Task: estimate the SevenNet-0 (machine-learned potential) result for TaNbP2 (space group Imm2) (Imm2 order with 50% unlike pairs).
Answer: cell volume per atom 16.1 Å^3/atom

Q: What does PBEsol give for CNbTa (space group P3m1, no. 156)?
A: The cell volume per atom is 13.7 Å^3/atom.

Q: What does r2SCAN give for AgAlGe (space group F$\bar{4}$3m, no. 216)?
A: The cell volume per atom is 19.4 Å^3/atom.

Measurements on Cl6Rb2Sn (Fm-3m) find a volume of 28.94 Å³/atom (diffraction).
Task: estimate the PBE result for Cl$_{6}$Rb$_{2}$Sn (space group P4/mnc, no. 128).
Answer: cell volume per atom 31.5 Å^3/atom